DFT-LDA gives LiTiO2 (space group No. 160) (remark: doubtful: it includes the strain energy of another functional's geometry) a ΔH_f of -2.95 eV atom⁻¹.
MACE-MPA-0+D3(BJ) (machine-learned potential) gives ordered In0.75Ga0.25As (space group No. 6) a ΔH_f of -0.21 eV atom⁻¹.
DFT-LDA gives Zr2TiSnTe8 (space group No. 10) (remark: doubtful: it includes the strain energy of another functional's geometry) a ΔH_f of -0.61 eV atom⁻¹.
GGA-PBE predicts that Nb3Si3C5 (space group Cm) (remark: doubtful: it includes the strain energy of another functional's geometry) has a ΔH_f of 0.06 eV atom⁻¹.
GGA-PBE predicts that Mn3Pd20P6 (space group No. 225) has a ΔH_f of -0.44 eV atom⁻¹.
PET-OMat-S (machine-learned potential) predicts that CoB (space group No. 62) has a ΔH_f of -0.38 eV atom⁻¹.
r2SCAN+rVV10 predicts that PtNi3GeSi3 (space group No. 6) has a ΔH_f of -0.47 eV atom⁻¹.
GGA-PBE predicts that K2MgGeO4 (space group F-43m) has a ΔH_f of -1.89 eV atom⁻¹.
SevenNet-0+D3(BJ) (machine-learned potential) gives Sc3InO6 (space group No. 7) a ΔH_f of -3.13 eV atom⁻¹.
GGA-PBE gives Bi3Te2S (space group P-3m1) (remark: doubtful: it includes the strain energy of another functional's geometry) a ΔH_f of -0.18 eV atom⁻¹.
GGA-PBEsol gives Sr3FeIrO6 (space group R-3c) a ΔH_f of -2.10 eV atom⁻¹.
r²SCAN predicts that CdSnCuO3 (space group No. 99) (remark: doubtful: it includes the strain energy of another functional's geometry) has a ΔH_f of -1.00 eV atom⁻¹.
GGA-PBEsol gives HfTiIr2Si4 (space group Pm) a ΔH_f of -0.55 eV atom⁻¹.
GGA-PBEsol predicts that ordered Ni2Si0.5Ge0.5 (space group No. 187) has a ΔH_f of -0.44 eV atom⁻¹.
GGA-PBEsol gives Pb2ZrSnO6 (space group No. 25) (remark: doubtful: it includes the strain energy of another functional's geometry) a ΔH_f of -1.97 eV atom⁻¹.
PBE+U predicts that Gd2Pt3Ge2 (space group Pbam) has a ΔH_f of -1.02 eV atom⁻¹.
PW91 gives Cd2CuO3 (space group Immm) (remark: doubtful: it includes the strain energy of another functional's geometry) a ΔH_f of -0.77 eV atom⁻¹.
rev-vdW-DF2 gives Ge2ScGaS5 (space group No. 156) a ΔH_f of -0.88 eV atom⁻¹.
GGA-PBEsol predicts that TiNbN2 (space group I41/amd) has a ΔH_f of -1.59 eV atom⁻¹.
GGA-PBE gives TiNbRu4Al2 (space group No. 123) a ΔH_f of -0.69 eV atom⁻¹.
GGA-PBE gives Ba2HfZrS6 (space group P-3m1) a ΔH_f of -1.80 eV atom⁻¹.
vdW-DF-cx gives KTaO3 (space group No. 62) (remark: doubtful: it includes the strain energy of another functional's geometry) a ΔH_f of -2.55 eV atom⁻¹. Experimentally, KTaO3 (perovskite, Pm-3m) has a formation enthalpy of -1408 kJ/mol, or -2.919 eV/atom (powder, calorimetry).
GGA-PBEsol predicts that Fe3Co2Ni (space group P4/mmm) has a ΔH_f of 0.01 eV atom⁻¹.
GGA-PBE predicts that CrFeHfSn2 (space group No. 14) has a ΔH_f of 0.04 eV atom⁻¹.
PET-MAD-S 1.6+D3(BJ) (machine-learned potential) gives BiSbSe2Te (space group No. 160) a ΔH_f of -0.28 eV atom⁻¹.
GGA-PBE predicts that Zr2GeSiO8 (space group No. 82) has a ΔH_f of -2.80 eV atom⁻¹.
SevenNet-l3i5 (machine-learned potential) predicts that Fe3NiSb4 (space group P2/m) has a ΔH_f of -0.08 eV atom⁻¹.
MACE-MPA-0 (machine-learned potential) gives ordered CdSe0.2Te0.8 (space group No. 160) a ΔH_f of -0.51 eV atom⁻¹.
r²SCAN gives tetragonal PbTiO3 (space group P4mm) a ΔH_f of -2.56 eV atom⁻¹. Measurements on it find a formation enthalpy of -286.5 kcal/mol (distorted CaTiO3 type, 298 K).
GGA-PBE gives SnNb3Ge4 (space group No. 25) a ΔH_f of 0.29 eV atom⁻¹.
GGA-PBE predicts that Mg2SnCdSe4 (space group No. 123) (remark: doubtful: it includes the strain energy of another functional's geometry) has a ΔH_f of -0.77 eV atom⁻¹.
GGA-PBE predicts that PdMnSi (space group P-62m) (remark: doubtful: it includes the strain energy of another functional's geometry) has a ΔH_f of -0.33 eV atom⁻¹.